Calculated properties

Ga₄Al₂P₄S₃ (Pmn2₁) by r2SCANh → volume per atom 21.0 Å³/atom
KAuS (Cmcm) by r2SCAN meta-GGA → volume per atom 27.6 Å³/atom [experimental value: volume = 26.89 Å³/atom (diffraction)]
V₂Mo₂O₁₁ (C2/m) by r2SCAN+U → volume per atom 13.5 Å³/atom
GeAs2Se4 (R-3m) by r2SCAN+rVV10 → volume per atom 22.7 Å³/atom
CaTiCl₆ (R3̄) by r2SCAN+U+rVV10 → volume per atom 24.5 Å³/atom
Sc₅Sb₄Se (I4/m) by r2SCAN meta-GGA → volume per atom 24.5 Å³/atom
SrCdO₂ (R3̄m) by r2SCAN meta-GGA → volume per atom 14.8 Å³/atom
NaLiInBi (P4/nmm) by r2SCAN meta-GGA → volume per atom 24.9 Å³/atom
Fe₅OsBe₄Si₆ (P4/mmm) by DFT (PBEsol) → volume per atom 10.1 Å³/atom
Ca₂FeOsO₆ (P2₁/c) by r2SCANh → volume per atom 11.4 Å³/atom
Ta8WOsSb2 (Pmm2) by r2SCAN+rVV10 → volume per atom 17.5 Å³/atom
Sc2Te3 (Immm) by HSE06+D3 → volume per atom 28.1 Å³/atom [experimental value: Sc2Te3 (Fddd): volume = 29.41 Å³/atom (298 K, diffraction)]
Hf₄C₃ (R3̄m), spin polarization neglected by r2SCAN meta-GGA → volume per atom 14.2 Å³/atom
AgSe (F-43m) by r2SCAN meta-GGA → volume per atom 25.8 Å³/atom
ScIrGa (Cmcm) by r2SCAN meta-GGA → volume per atom 17.1 Å³/atom
InIr₃S₆ (I4₁/amd) by r2SCAN+rVV10 → volume per atom 19.6 Å³/atom